First-principles data

NbMoTe4, sheet, +1% biaxial strain in its plane / PBEsol (remark: doubtful) / density of states within about 0.2 eV of the Fermi energy 0.404 states/eV per atom
Ti2NbGe6 [C222] / TPSS / density of states within about 0.2 eV of the Fermi energy 0.339 states/eV per atom
ordered Al₀.₅Ga₀.₅N [R3̄m] / WC / calculated smallest valence-to-conduction band gap at the same k-point 2.549 eV
BiRuZr [P6̄2m], at 6 GPa / PBEsol / density of states within about 0.2 eV of the Fermi energy 0.655 states/eV per atom
PtPd₃Ge₂Si₂ [Pm], +1% uniaxial strain along [100], other dimensions held / PBEsol / density of states within about 0.2 eV of the Fermi energy 0.261 states/eV per atom / strain energy 0.872 meV/atom / uniaxial stress σ (positive in tension) 2.042 GPa
Mn₄KSbO₇ [Cmc2₁] / PBE+U / total magnetic moment per atom 0.00 μB/atom
PtVTe₄ [P2/m], -2.4% uniaxial strain along [100], other dimensions held / PBE+D3(BJ) / density of states within about 0.2 eV of the Fermi energy 0.595 states/eV per atom / spin polarization near the Fermi level 46.18 % / highest spin magnetic moment among all atomic sites 1.538 μB / strain energy 3.551 meV/atom / uniaxial stress σ (positive in tension) -1.821 GPa
CuZnO2 [P3m1] / HSE06 / highest spin magnetic moment among all atomic sites 0.790 μB
chalcopyrite MgSiN₂, -0.8% uniaxial strain along [001] / vdW-DF-cx / calculated smallest valence-to-conduction band gap at the same k-point 3.669 eV; vs experiment: MgSiN2 (Pna21): smallest direct gap = 6.35 eV (film, optical transmittance)
Al2SeS [R3m] / HSE06@PBE / calculated Eg 2.01 eV
Gd₂EuF₈ [C2/m] / PBE+U / formation energy per atom -4.32 eV/atom
Sn₂ZnCa [P4/mmm] / PET-OMat-S (machine-learned potential) / K0 43 GPa
ordered Cd₀.₂Zn₀.₈S [R3m], -1% uniaxial strain along [0001] / Stillinger-Weber (force field) / average volume per atom 20.7 Å³/atom
wurtzite AlN [P63mc] / HSE06+D3(BJ)-ATM / calculated smallest valence-to-conduction band gap at the same k-point 5.396 eV; vs experiment: band gap = 6.2 eV (wurtzite, 298 K)
ordered CsCl₀.₅Br₀.₅ [P4/mmm] / PBEsol / calculated smallest valence-to-conduction band gap at the same k-point 4.647 eV
Si₂GeN₄ [P2₁/m] / LDA / formation energy per atom -1.22 eV/atom